Simulation summary

DFT (r2SCAN) run on CoFe2Si [Fm-3m] finished: electronic DOS in a window of about ±0.2 eV centered on the Fermi energy = 0.688 states/eV per atom, average v_F = 4.391 10⁵ m/s, spin polarization near E_F = -52.01 %, maximum local spin moment = 2.357 μB
mBEEF run on tetragonal Co2ZrSi2 [I4/mmm], ε_[100] = -1%, uniaxial finished: electronic DOS in a window of about ±0.2 eV centered on the Fermi energy = 0.393 states/eV per atom, E_strain = 1.250 meV/atom, uniaxial stress σ (positive in tension) = -2.963 GPa
SCAN run on Zr2WAl [P4/mmm], on the lattice of Ti2WAl finished: electronic DOS in a window of about ±0.2 eV centered on the Fermi energy = 0.532 states/eV per atom, average v_F = 4.802 10⁵ m/s
DFT (LDA) run on Ti2ZnGa3 [Cmmm], -1.5% uniaxial strain along [100] finished: electronic DOS in a window of about ±0.2 eV centered on the Fermi energy = 0.459 states/eV per atom
rev-vdW-DF2 run on monoclinic TaPtS2Se2 [P2/m], at a pressure of 2 GPa finished: electronic DOS in a window of about ±0.2 eV centered on the Fermi energy = 0.561 states/eV per atom
r²SCAN+SOC run on orthorhombic TaW3Cu2 [Cmmm], ε_[010] = -1.5%, uniaxial finished: electronic DOS in a window of about ±0.2 eV centered on the Fermi energy = 0.655 states/eV per atom
WC run on rhombohedral Cu2AuSn4 [R-3m], at a pressure of 2.5 GPa finished: electronic DOS in a window of about ±0.2 eV centered on the Fermi energy = 0.386 states/eV per atom
DFT-PBEsol run on tetragonal Nb3W2 [I4/mmm] finished: electronic DOS in a window of about ±0.2 eV centered on the Fermi energy = 0.784 states/eV per atom, Voigt–Reuss–Hill shear modulus = 71.13 GPa, E_Hill = 193.7 GPa, elastic modulus C11 = 376.3 GPa, elastic modulus C12 = 159.3 GPa, elastic modulus C13 = 164.9 GPa
vdW-DF run on TiSnS2Se2 [C2/m] finished: electronic DOS in a window of about ±0.2 eV centered on the Fermi energy = 0.226 states/eV per atom
optB88-vdW run on tetragonal TiMoCN [P4/mmm], lattice fixed to that of TiZrCN finished: electronic DOS in a window of about ±0.2 eV centered on the Fermi energy = 0.654 states/eV per atom, average v_F = 4.975 10⁵ m/s
HSE03 run on monoclinic Hf2WCo3AlGe2 [Pm] finished: electronic DOS in a window of about ±0.2 eV centered on the Fermi energy = 0.270 states/eV per atom
DFT-PBEsol run on tetragonal MnCo3Pt2Ni2 [P-4m2], at a pressure of 4 GPa finished: electronic DOS in a window of about ±0.2 eV centered on the Fermi energy = 1.107 states/eV per atom, spin polarization near E_F = -16.79 %, maximum local spin moment = 3.200 μB
DFT (r2SCAN) run on Ti2V2C3N [R-3m] finished: electronic DOS in a window of about ±0.2 eV centered on the Fermi energy = 0.443 states/eV per atom, Voigt–Reuss–Hill shear modulus = 213.9 GPa, E_Hill = 518.4 GPa, elastic modulus C11 = 580.5 GPa, elastic modulus C12 = 140.7 GPa, elastic modulus C13 = 174.4 GPa; vs experiment: Ti2V2C3N (alloy, Fm-3m): Young's modulus = 450 GPa (sound velocity)
optB86b-vdW run on monoclinic Zr4AsSe5 [C2/m] finished: electronic DOS in a window of about ±0.2 eV centered on the Fermi energy = 0.424 states/eV per atom
r²SCAN-L run on HfNbF6 [Fm-3m], -0.5% biaxial strain in the (111) plane finished: electronic DOS in a window of about ±0.2 eV centered on the Fermi energy = 1.389 states/eV per atom
DFT (LDA) run on hexagonal IrNi3Si2 [P-6m2] finished: electronic DOS in a window of about ±0.2 eV centered on the Fermi energy = 0.556 states/eV per atom